First-principles data

LDA gives TaTe2 (tantalum ditelluride) (P6_3/mmc) a density of states N(E) averaged over approximately E_F ± 0.2 eV of 0.900 states/eV per atom.
PBEsol predicts that SnPd (R-3m) has a mean atomic volume of 18.6 Å³/atom. As measured, SnPd (Pnma) has a volume of 18.74 Å³/atom (diffraction).
PBE+D3(BJ) predicts that AlB3N3As (P3m1) has a calculated bandgap energy of 0.00 eV.
HSE06@PBE predicts that GaIn3Se3S (P3m1) has a calculated bandgap energy of 1.15 eV.